First-principles data

DFT-PBEsol gives Zr4In2BO [P-3m1] a V/N of 18.2 Å³/atom. SevenNet-0+D3(BJ) (machine-learned potential) predicts that beta-quartz germanium dioxide has a ΔE relative to C2221 of 29.01 meV atom⁻¹. DFT (r2SCAN) predicts that nickel (Ni) has a V/N of 10.5 Å³/atom. When Ni (Fm-3m) is measured, the volume is 10.94 Å³/atom (diffraction). DFT-PBE predicts that Mn2Pt3Si2 [Pbam] has a cell parameter a of 6.225 Å, a b-axis lattice constant of 8.640 Å and a length of lattice vector c of 3.946 Å. PET-MAD-S 1.6 (machine-learned potential) predicts that B2 ruthenium aluminide ((111) in-plane biaxial strain of +0.75%) has a strain energy of 1.822 meV atom⁻¹ and a mean in-plane stress (negative in compression) of 2.930 GPa. PBE0@PBE predicts that ordered KCl0.5Br0.5 [R-3m] has a theoretical E_gap of 6.62 eV. DFT-PBEsol gives Pt3RuSiGe3 [Pm] a V/N of 15.4 Å³/atom. DFT-PBEsol gives TiWGe2Si2 [C2] a V/N of 14.4 Å³/atom. DFT-PBEsol predicts that TaW2Mo [P2/m] (under uniaxial strain of +1% in the [010] direction) has a theoretical E_gap of 0.00 eV. MACE-MPA-0 (machine-learned potential) predicts that CdHgPCl [Pmm2] ((010) in-plane biaxial strain of +2.4%) (remark: without LO-TO splitting) has a highest-frequency Γ mode without LO–TO splitting of 370 1/cm. PET-MAD-S 1.6 (machine-learned potential) predicts that NaCl-type tin arsenide has a V/N of 23.9 Å³/atom. MS2 predicts that zincblende zinc oxide (under uniaxial strain of +3% in the [111] direction) has a V/N of 12.0 Å³/atom. When unstrained ZnO (P63mc) is measured, the volume is 11.80 Å³/atom (diffraction).